DFT results

Calculations on Ba6Ga2O3N4 (P-1) with r²SCAN yield an atomic volume of 20.7 Å3/atom.

With r²SCAN, from the optical spectrum, we obtain for Hg2Li (P6_222, no. 180) a Drude plasma frequency of 5.17 eV.

Calculations on SiB2O5 (Pbam) with r²SCAN yield a ρ of 3.55 g/cc, a formation energy with respect to competing phases of 146 meV atom⁻¹ and a cohesive energy (E_coh) of 6.48 eV per atom.

Calculations on Ca3Mg2Al4Si4As2 (C2/m) with r²SCAN yield a ρ of 2.72 g/cc, a formation energy with respect to competing phases of 49 meV atom⁻¹ and a cohesive energy (E_coh) of 3.80 eV per atom.

Calculations on CsSbTe4 (P2_1/c, no. 14) with r²SCAN+rVV10 yield a lattice thermal conductivity along the most conductive direction at 300 K (BTE, r2SCAN) of 0.29 W/mK.

With Boltzmann equation in r²SCAN, we obtain for ZnCs4P2 (R-3m, no. 166) (temperature: 300) an isotropic average of the lattice thermal conductivity at 300 K at the r2SCAN level of 0.59 W/mK, a 300 K lattice thermal conductivity (LTC) in the lowest-κ direction from r2SCAN Boltzmann transport calculations of 0.53 W/mK, an anisotropy factor κ_lat(max)/κ_lat(min) at T = 300 K from the BTE with the r2SCAN meta-GGA of 1.18, a mean relative phonon linewidth at 300 K (BTE, r2SCAN) of 5.51 % and a proportion of κ_L due to wave-like phonon tunnelling at 300 K (Boltzmann equation, r2SCAN) of 12.91 %.

Calculations on LaCu2CmO4 (R-3m) (temperature: 300, grain: 50) with Boltzmann equation in the hybrid HSE06 (remark: without scattering by spins) yield a mean phonon thermal conductivity at 300 K from Boltzmann transport with the HSE06 hybrid functional of 10.65 W/mK, a lattice thermal conductivity along the least conductive direction at 300 K (BTE, HSE06) of 9.17 W/mK, a κ_L anisotropy (max/min) at 300 K from the HSE06 phonon BTE of 1.48 and an average lattice thermal conductivity at 300 K for a grain size of 50 nm (HSE06) of 4 W/mK.

Calculations on TaPrO4 (C2/c, no. 15) with HSE06 (remark: 4f moments left out) yield a net magnetic moment μ of 0.00 μB/atom.

Calculations on LiGaSi7P2 (P3m1) with HSE06 yield a formation enthalpy of -0.16 eV per atom.

Calculations on Ca2BaTe3 (P-3m1, no. 164) with r²SCAN yield an atomic volume of 36.1 Å3/atom.

Experimentally, SnCaO3 (R-3) has a volume of 13.29 Å³/atom (diffraction). With r²SCAN, we obtain for ilmenite-type SnCaO3 an atomic volume of 13.4 Å3/atom.

With r²SCAN, we obtain for Li2NiIr2Zn (Cm) a calculated VBM–CBM gap of 0.00 eV.

With HSE06, we obtain for CoScB2O6 (R-3, no. 148) a calculated smallest valence-to-conduction band separation at the same k-point of 4.28 eV.

Calculations on ZnCd2HgSb4 (P2_1, no. 4) (temperature: 600, bands: hse06, carriers: holes, doping: 19) with phonons at Γ and the response to a field (r²SCAN) yield a relative permittivity ε_r (static, AMSET input) of 38.0 and an effective polar phonon frequency in energy units of 8 meV.

With r²SCAN+U, we obtain for PtCu2Y2SrBa2O10 (C2/m, no. 12) a formation enthalpy of -2.51 eV per atom.

Calculations on Sn2Mn3Li3 (P-3m1, no. 164) with r²SCAN yield a formation enthalpy of -0.21 eV per atom.